{"formula": "lithium selenoindate (LiInSe2)", "sg": "#141", "xc": "DFT (PBEsol)", "remark": "without LO-TO splitting", "highest-frequency Γ mode without LO–TO splitting [1/cm]": 210}
{"formula": "TaRh2Ru", "sg": "#123", "xc": "PET-OMat-S (machine-learned potential)", "remark": "without LO-TO splitting", "highest-frequency Γ mode without LO–TO splitting [1/cm]": 211}
{"formula": "PbMnBr2I2", "sg": "#12", "case": "cell parameters taken from PbCdBr2I2", "xc": "rVV10", "remark": "without LO-TO splitting", "highest-frequency Γ mode without LO–TO splitting [1/cm]": 146}
{"formula": "Pd2AuIn4", "sg": "C2/m", "case": "+1.5% shear strain between [010] and [001]", "xc": "DFT (PBEsol)", "remark": "doubtful: the k-mesh, or the interpolation on it, may be too coarse; without LO-TO splitting", "highest-frequency Γ mode without LO–TO splitting [1/cm]": 168}
{"formula": "Hf2Co", "sg": "#140", "xc": "DFT-LDA", "remark": "without LO-TO splitting", "highest-frequency Γ mode without LO–TO splitting [1/cm]": 226}
{"formula": "V3In", "sg": "#223", "case": "external pressure of 6 GPa", "xc": "DFT (PBEsol)", "remark": "without LO-TO splitting", "highest-frequency Γ mode without LO–TO splitting [1/cm]": 265}
{"formula": "WPt4Al3", "sg": "#123", "xc": "PET-OMat-S (machine-learned potential)", "remark": "without LO-TO splitting", "highest-frequency Γ mode without LO–TO splitting [1/cm]": 325}
{"formula": "GaAl2BP4", "sg": "#160", "case": "(0001) biaxial strain, ε_∥ = +2.4%, ε_⊥ = 0", "xc": "r2SCAN meta-GGA", "remark": "without LO-TO splitting", "highest-frequency Γ mode without LO–TO splitting [1/cm]": 714}
{"formula": "Pd2Cd5Au", "sg": "#65", "xc": "r2SCAN meta-GGA", "remark": "without LO-TO splitting", "highest-frequency Γ mode without LO–TO splitting [1/cm]": 170}
{"formula": "NaZnTeH", "sg": "#166", "xc": "DFT (PBEsol)", "remark": "without LO-TO splitting", "highest-frequency Γ mode without LO–TO splitting [1/cm]": 1642}
{"formula": "rubidium azide (RbN3)", "sg": "#140", "case": "cell parameters taken from KN3", "xc": "DFT (PBEsol)", "remark": "without LO-TO splitting", "highest-frequency Γ mode without LO–TO splitting [1/cm]": 2117, "experimental value": "unstrained RbN3 (I4/mcm): highest zone-centre phonon 2008 cm⁻¹ (infrared)"}
{"formula": "H5NCl2", "sg": "#44", "xc": "PET-MAD-S 1.6+D3(BJ) (machine-learned potential)", "remark": "without LO-TO splitting", "highest-frequency Γ mode without LO–TO splitting [1/cm]": 3226}
{"formula": "MgWRh2", "sg": "P4/mmm", "xc": "DFT (PBEsol)", "remark": "without LO-TO splitting", "highest-frequency Γ mode without LO–TO splitting [1/cm]": 292}
{"formula": "TaWV4", "sg": "#65", "xc": "PET-OMat-S (machine-learned potential)", "remark": "without LO-TO splitting", "highest-frequency Γ mode without LO–TO splitting [1/cm]": 233}
{"formula": "NaAgCdGeSe4", "sg": "#82", "case": "uniaxial [100] strain of -0.5%", "xc": "PET-MAD-S 1.6 (machine-learned potential)", "remark": "without LO-TO splitting", "highest-frequency Γ mode without LO–TO splitting [1/cm]": 265}
{"formula": "α-trimagnesium diantimonide", "case": "uniaxial [0001] strain of +0.5%", "xc": "DFT (PBEsol)", "remark": "without LO-TO splitting", "highest-frequency Γ mode without LO–TO splitting [1/cm]": 245}
{"formula": "ScAuZnAl", "sg": "#216", "xc": "PET-OMAD-S (machine-learned potential)", "remark": "without LO-TO splitting", "highest-frequency Γ mode without LO–TO splitting [1/cm]": 241}
{"formula": "ordered MgHf0.5Zr0.5Rh2", "sg": "#123", "xc": "PET-MAD-S 1.6 (machine-learned potential)", "remark": "without LO-TO splitting", "highest-frequency Γ mode without LO–TO splitting [1/cm]": 326}
{"formula": "Cs2SrMg2S4", "sg": "#12", "case": "biaxial ε_∥ = +0.8%, (001) plane", "xc": "MACE-MPA-0+D3(BJ) (machine-learned potential)", "remark": "without LO-TO splitting", "highest-frequency Γ mode without LO–TO splitting [1/cm]": 353}
{"formula": "W2HfSi2C5", "sg": "#156", "xc": "DFT (PBEsol)", "remark": "without LO-TO splitting", "highest-frequency Γ mode without LO–TO splitting [1/cm]": 827}
{"formula": "ordered Ga0.625Al0.375Te0.125Se0.875", "sg": "#156", "case": "biaxial ε_∥ = -0.75%, (0001) plane", "xc": "PET-OMat-S+D3(BJ) (machine-learned potential)", "remark": "without LO-TO splitting", "highest-frequency Γ mode without LO–TO splitting [1/cm]": 451}
{"formula": "Ta2Nb2Pt", "sg": "#8", "xc": "r2SCAN meta-GGA", "remark": "without LO-TO splitting", "highest-frequency Γ mode without LO–TO splitting [1/cm]": 237}
{"formula": "ordered Mg0.4Zn0.6S0.8Te0.2", "sg": "#160", "case": "biaxial ε_∥ = -0.75%, (0001) plane", "xc": "r2SCAN meta-GGA", "remark": "without LO-TO splitting", "highest-frequency Γ mode without LO–TO splitting [1/cm]": 405}
{"formula": "LiLa2AuO2Se2", "sg": "#115", "xc": "DFT (PBEsol)", "remark": "without LO-TO splitting", "highest-frequency Γ mode without LO–TO splitting [1/cm]": 433}
{"formula": "dihafnium sulfide (Hf2S)", "sg": "#194", "case": "uniaxial [11-20] strain of +2.4%", "xc": "DFT (PBEsol)", "remark": "without LO-TO splitting", "highest-frequency Γ mode without LO–TO splitting [1/cm]": 323}
{"formula": "ordered Cd3BeSe2.5Te1.5", "sg": "#156", "xc": "DFT (PBEsol)", "remark": "without LO-TO splitting", "highest-frequency Γ mode without LO–TO splitting [1/cm]": 518}
{"formula": "TlIn3H4S4", "sg": "#1", "xc": "MACE-MPA-0+D3(BJ) (machine-learned potential)", "remark": "without LO-TO splitting", "highest-frequency Γ mode without LO–TO splitting [1/cm]": 4170}
{"formula": "Ti2ZnN MAX phase", "case": "uniaxial [1-100] strain of +2.4%", "xc": "DFT (PBEsol)", "remark": "without LO-TO splitting", "highest-frequency Γ mode without LO–TO splitting [1/cm]": 634}
{"formula": "ordered Cd0.5Hg0.25Zn0.25Se", "sg": "#8", "case": "biaxial ε_∥ = +0.8%, (001) plane", "xc": "r2SCAN meta-GGA", "remark": "without LO-TO splitting", "highest-frequency Γ mode without LO–TO splitting [1/cm]": 202}
{"formula": "Y2RuAgC", "sg": "#123", "xc": "HISS", "remark": "without LO-TO splitting", "highest-frequency Γ mode without LO–TO splitting [1/cm]": 711}
{"formula": "Os2O5", "sg": "#12", "xc": "DFT (PBEsol)", "remark": "without LO-TO splitting", "highest-frequency Γ mode without LO–TO splitting [1/cm]": 867}
{"formula": "paraelectric barium aluminum oxide", "case": "uniaxially strained by +1.5% along [1-100], zero transverse strain", "xc": "B3LYP+SOC", "remark": "without LO-TO splitting", "highest-frequency Γ mode without LO–TO splitting [1/cm]": 953}